monoclinic NdBrF2 in P21/m / HSE06 (remark: 4f levels left out) / computed smallest direct gap: 5.64 eV
Cu2InBSe4 in I-4 / r²SCANh / computed smallest direct gap: 1.66 eV / theoretical density: 5.75 g/cm3 / E_compound − E_competing phases: 28 meV atom⁻¹
orthorhombic SbO(AsO4) in P212121 / HSE06 / computed smallest direct gap: 3.95 eV / computed energy gap including spin-orbit interaction: 3.95 eV / theoretical density: 4.57 g/cm3 / E_compound − E_competing phases: -96 meV atom⁻¹
4H-tin(IV) sulfide / HSE06+D3 / computed smallest direct gap: 2.37 eV / theoretical density: 4.64 g/cm3 / E_compound − E_competing phases: -81 meV atom⁻¹ [measured: SnS2 (CdI2 type, P-3m1): smallest direct gap = 2.88 eV (single crystal, forbidden direct transitions, optical absorption); SnS2 (P-3m1): density = 4.5 g/cm³ (288 to 298 K)]
monoclinic TFE in P21/c / HSE06 / computed smallest direct gap: 6.42 eV
monoclinic AlMoO3 in C2/c / r²SCAN+U / computed smallest direct gap: 3.27 eV
GaAsO4 in P21/c / r2SCAN / computed smallest direct gap: 1.91 eV
monoclinic SnGe2O6 in C2/c / HSE06 / computed smallest direct gap: 4.33 eV
triclinic rhenium ditelluride in P-1 / HSE06 / computed smallest direct gap: 1.27 eV
monoclinic TeBrO3F5 in P21/c / HSE06 / computed smallest direct gap: 4.33 eV
monoclinic Pb2Ti3O8 in C2/m / HSE06 / computed smallest direct gap: 3.00 eV
trigonal Mo2TeSe3 in P3m1 / HSE06 / computed smallest direct gap: 1.46 eV [measured: Mo2TeSe3 (alloy, P63/mmc): optical gap = 1.42 eV (1 layer, photoluminescence peak)]
tetragonal LiSiBO4 in I-4 / HSE06 / computed smallest direct gap: 9.18 eV
monoclinic Li4Sr2MgSi2N6 in C2/m / HSE06 / computed smallest direct gap: 4.26 eV
orthorhombic HgPt3O6 in Cmmm / r²SCANh / computed smallest direct gap: 1.00 eV / theoretical density: 12.43 g/cm3 / E_compound − E_competing phases: -56 meV atom⁻¹ [measured: HgPt3O6 (phase not stated): density = 12.33 g/cm³ (pycnometry)]
triclinic Rb2SnO2 in P-1 / HSE06 / computed smallest direct gap: 2.26 eV
Ag2CdGeTe4 in I-42m / HSE06 / computed smallest direct gap: 0.52 eV
monoclinic LuSbS3 in P21/m / HSE06 / computed smallest direct gap: 2.05 eV
hexagonal RbPbIO6 in P6322 / r²SCANh / computed smallest direct gap: 3.09 eV / computed energy gap including spin-orbit interaction: 2.96 eV / theoretical density: 5.35 g/cm3 / E_compound − E_competing phases: 35 meV atom⁻¹
rhombohedral AlGeTe in R-3m / HSE06 / computed smallest direct gap: 1.30 eV
cubic Ba6ZrO8 in Fm-3m / HSE06 / computed smallest direct gap: 4.00 eV / computed energy gap including spin-orbit interaction: 3.92 eV / theoretical density: 5.58 g/cm3 / E_compound − E_competing phases: 44 meV atom⁻¹
tetragonal Cd3ZnTe4 in I-42m / HSE06 / computed smallest direct gap: 1.71 eV
triclinic Ba9Nb2O(CN2)N8 in P-1 / HSE06 / computed smallest direct gap: 2.79 eV
Tb2MgS4 in I-42d / HSE06 (remark: 4f levels left out) / computed smallest direct gap: 3.13 eV
perrierite-type Sr4Ti5Si4O22 in C2/m / HSE06 / computed smallest direct gap: 3.58 eV
tetragonal Ga4GeSb2Te in I-42m / HSE06 / computed smallest direct gap: 0.83 eV / computed energy gap including spin-orbit interaction: 0.60 eV
orthorhombic Mg2GaPN4 in Pmn21 / HSE06 / computed smallest direct gap: 4.09 eV
triclinic Cu4Mo5O17 in P-1 / HSE06 / computed smallest direct gap: 1.99 eV / theoretical density: 5.16 g/cm3 / E_compound − E_competing phases: 35 meV atom⁻¹
Sr2Zn3O5 in Amm2 / HSE06 / computed smallest direct gap: 3.50 eV / computed energy gap including spin-orbit interaction: 3.49 eV / theoretical density: 5.12 g/cm3 / E_compound − E_competing phases: 91 meV atom⁻¹
orthorhombic Na2HgS2 in Pbca / HSE06 / computed smallest direct gap: 3.31 eV / computed energy gap including spin-orbit interaction: 3.29 eV
monoclinic PbTi2O6 in C2/m / HSE06 / computed smallest direct gap: 2.70 eV / computed energy gap including spin-orbit interaction: 2.38 eV / theoretical density: 6.18 g/cm3 / E_compound − E_competing phases: 33 meV atom⁻¹
Ca3In2O6 in Pmc21 / r²SCAN+U / computed smallest direct gap: 2.83 eV